Simulation summary

gallium antimonate (P-42<sub>1</sub>m) by r2SCAN → calculated minimum direct band gap 1.90 eV
sodium hexachlorozirconate (P2<sub>1</sub>2<sub>1</sub>2<sub>1</sub>) by HSE06 → calculated minimum direct band gap 4.99 eV
LiGaTeS (Pna2<sub>1</sub>) by HSE06 → calculated minimum direct band gap 3.31 eV, calculated band gap with SOC 3.02 eV
GaSBr (Pnma) by HSE06 → calculated minimum direct band gap 3.34 eV
TlCuHgI<sub>4</sub> (I-4) by HSE06 → calculated minimum direct band gap 2.33 eV, volumetric mass density 5.61 g/cm³, ΔE vs. competing phases 22 meV atom⁻¹
CsHIF<sub>7</sub> (P-1) by HSE06 → calculated minimum direct band gap 6.44 eV
Cd<sub>6</sub>PtO<sub>8</sub> (Fm-3m) by HSE06 → calculated minimum direct band gap 1.10 eV, volumetric mass density 8.16 g/cm³, ΔE vs. competing phases -12 meV atom⁻¹
InSeBr (R3m) by HSE06+D3 → calculated minimum direct band gap 2.62 eV, volumetric mass density 5.58 g/cm³, ΔE vs. competing phases 23 meV atom⁻¹; vs expt.: InSeBr (CdCl2 type, R-3m): density 5.11 g/cm³ (experimental density, not X-ray)
orthorhombic lead(II) oxide by HSE06 → calculated minimum direct band gap 3.46 eV; vs expt.: PbO (P4/nmm): smallest direct gap 2.84 eV (300 K, optical absorption)
magnesium orthotellurate (R-3) by r2SCAN → calculated minimum direct band gap 4.25 eV
Zn<sub>2</sub>GaTaN<sub>4</sub> (I-4) by HSE06 → calculated minimum direct band gap 4.42 eV
Cs<sub>3</sub>H(SH)<sub>2</sub> (C2/m) by HSE06 → calculated minimum direct band gap 4.20 eV
CsPSe<sub>3</sub> (C2/c) by r2SCAN+rVV10 → calculated minimum direct band gap 1.18 eV
CsHBr<sub>2</sub> (Cmce) by HSE06 → calculated minimum direct band gap 5.85 eV
RbY<sub>2</sub>CuSe<sub>4</sub> (Cmcm) by HSE06 → calculated minimum direct band gap 1.93 eV
KNaLi<sub>12</sub>S<sub>7</sub> (I4mm) by HSE06 → calculated minimum direct band gap 4.05 eV
indium antimonide by HSE06 → calculated minimum direct band gap 0.37 eV; vs expt.: band gap 0.17 eV (ZnS type, 298 K)
Cs4HgTeF4 (P3m1) by r2SCAN → calculated minimum direct band gap 0.47 eV
SrAuP (Pnma) by HSE06 → calculated minimum direct band gap 0.84 eV
NaPb2NdS4 (P4/mmm) by HSE06 (remark: 4f levels left out) → calculated minimum direct band gap 0.86 eV
CdZnSi<sub>2</sub>As<sub>4</sub> (I-4) by HSE06 → calculated minimum direct band gap 1.77 eV
La<sub>2</sub>FeVO<sub>6</sub> (P2<sub>1</sub>/c) by r2SCAN+U → calculated minimum direct band gap 0.60 eV
Li2WO4 (P212121) by HSE06 → calculated minimum direct band gap 4.04 eV
K<sub>2</sub>Sn<sub>2</sub>Si<sub>2</sub>O<sub>7</sub> (P-3m1) by HSE06 → calculated minimum direct band gap 4.01 eV